DFT results

DFT-HSE06 run on tetragonal NaPdSr3 (No. 107) finished: bulk elastic modulus = 14 GPa
DFT-r2SCAN run on monoclinic GaS2Sc4Se (No. 10) finished: density of states N(E) averaged over approximately E_F ± 0.2 eV = 0.398 states/eV per atom, Hill-averaged shear modulus G_H = 53.18 GPa, VRH Young's modulus = 132.7 GPa, Poisson's ratio from the Hill-averaged bulk and shear moduli = 0.247, speed of sound (longitudinal, polycrystalline) = 6.111 km/s, v_t (polycrystal) = 3.541 km/s
DFT-PBEsol run on rhombohedral AlGa4In2P7 (No. 160), pressurized to 1.5 GPa finished: cell volume per atom = 21.2 Å³ per atom
DFT-PBEsol run on TiMo5 (Cmmm) finished: bulk elastic modulus = 252 GPa
SCAN run on Au2CdGeSe4 (Amm2) (remark: doubtful: it includes the strain energy of another functional's geometry) finished: formation enthalpy = -0.14 eV atom⁻¹
DFT-r2SCAN run on L10 iron palladium, up-up-down spin configuration finished: density of states N(E) averaged over approximately E_F ± 0.4 eV = 0.933 states/eV per atom, spin polarization P close to the Fermi level = -21.30 %, maximum spin magnetic moment on a single atom = 3.243 μ_B, energy referenced to the calculation started from parallel spins = 231.8 meV per Fe atom; vs experiment: FePd (P4/mmm): ordered moment = 3.01 μB (for Fe, extrapolated from room temperature to 0 K, by neutron diffraction)
AM05 run on rhombohedral BiLiO6Sc2 (No. 146), -2.25% biaxial strain parallel to (0001) finished: hole effective mass m_h* harmonically averaged over directions = 1.765 m_e
r2SCAN+D3(BJ) run on orthorhombic GaInS3 (No. 36), ε_[001] = +1%, uniaxial finished: longest In–neighbour distance in the first coordination sphere = 2.680 Å, average lateral strain = -0.219 %
DFT-PBEsol run on tetragonal InZn8 (No. 139) (remark: doubtful) finished: density of states N(E) averaged over approximately E_F ± 0.2 eV = 0.297 states/eV per atom
vdW-DF2 run on orthorhombic Au3NbTe4 (No. 44) (remark: doubtful: it includes the strain energy of another functional's geometry) finished: formation enthalpy = 0.12 eV atom⁻¹
PET-MAD-S 1.6 (machine-learned potential) run on orthorhombic B2Ga2Ru3 (No. 65) finished: formation enthalpy = -0.26 eV atom⁻¹
DFT-PBEsol run on tetragonal Co9Ga2Zn (No. 123), -4.5% biaxial strain parallel to (001) finished: cell volume per atom = 10.7 Å³ per atom